First-principles data

* SnS₂ [Fd-3m], +5.4% shear, axes [001] and [110]: LDA (remark: doubtful) orientationally averaged electronic relative permittivity ε_r,∞ 7.247, static refractive index n(0) averaged over directions 2.692; vs experimental value: unstrained SnS2 (P-3m1): electronic permittivity 5.7 (along c), refractive index 2.85 (in the basal plane)
* RbKCaSnO4 [P2/m]: r2SCAN+D3(BJ) orientationally averaged electronic relative permittivity ε_r,∞ 3.409, static refractive index n(0) averaged over directions 1.847
* Ca₂Al₃GaTe₈ [Pm]: r2SCAN orientationally averaged electronic relative permittivity ε_r,∞ 7.296, static refractive index n(0) averaged over directions 2.701
* KLiB2O4 [I-4]: r2SCAN+D3(BJ)-ATM orientationally averaged electronic relative permittivity ε_r,∞ 2.871, static refractive index n(0) averaged over directions 1.694, birefringence Δn (n_e − n_o) -0.010
* Li₂AlGaI₈ [C2]: r2SCAN+D3(BJ) orientationally averaged electronic relative permittivity ε_r,∞ 3.338, static refractive index n(0) averaged over directions 1.827
* K₂SO₃ [P-3m1]: r2SCAN+D3(BJ) orientationally averaged electronic relative permittivity ε_r,∞ 2.423, static refractive index n(0) averaged over directions 1.557, birefringence Δn (n_e − n_o) -0.036
* AgCd₂InS₄ [I-42m]: HLE16 orientationally averaged electronic relative permittivity ε_r,∞ 4.529, static refractive index n(0) averaged over directions 2.128
* Rb2NbSeBr3Cl2 [Fmm2]: PBEsol (remark: doubtful) orientationally averaged electronic relative permittivity ε_r,∞ 4.188, static refractive index n(0) averaged over directions 2.047
* CsRbO2 [C2221]: r2SCAN+D3(BJ)-ATM orientationally averaged electronic relative permittivity ε_r,∞ 2.848, static refractive index n(0) averaged over directions 1.688
* GaSiO₃ [P-31m]: PBEsol orientationally averaged electronic relative permittivity ε_r,∞ 3.520, static refractive index n(0) averaged over directions 1.876, birefringence Δn (n_e − n_o) 0.075
* CsCuC₂ [P4/mmm]: HLE16 orientationally averaged electronic relative permittivity ε_r,∞ 2.487, static refractive index n(0) averaged over directions 1.577, birefringence Δn (n_e − n_o) 0.316
* AuTaF₆ [P4₂/mcm]: PBEsol orientationally averaged electronic relative permittivity ε_r,∞ 3.023, static refractive index n(0) averaged over directions 1.739, birefringence Δn (n_e − n_o) -0.009, lowest q = 0 optical phonon frequency ν_opt (minus sign if imaginary) -27.19 1/cm
* ZrO₂ [C2/m]: r2SCAN+D3(BJ) orientationally averaged electronic relative permittivity ε_r,∞ 4.009, static refractive index n(0) averaged over directions 2.002; vs experimental value: ZrO2 (phase not stated): electronic permittivity 4.8 (from refractive index squared), refractive index 2.2 (average index)
* Mg6Te5S [Pm]: PBEsol orientationally averaged electronic relative permittivity ε_r,∞ 5.484, static refractive index n(0) averaged over directions 2.342
* Ag₂AlGaS₄ [I-4]: r2SCAN orientationally averaged electronic relative permittivity ε_r,∞ 5.715, static refractive index n(0) averaged over directions 2.391, birefringence Δn (n_e − n_o) -0.068
* Ga₂AlP₃ [Cmc2₁]: r2SCAN+D3(BJ) orientationally averaged electronic relative permittivity ε_r,∞ 8.579, static refractive index n(0) averaged over directions 2.929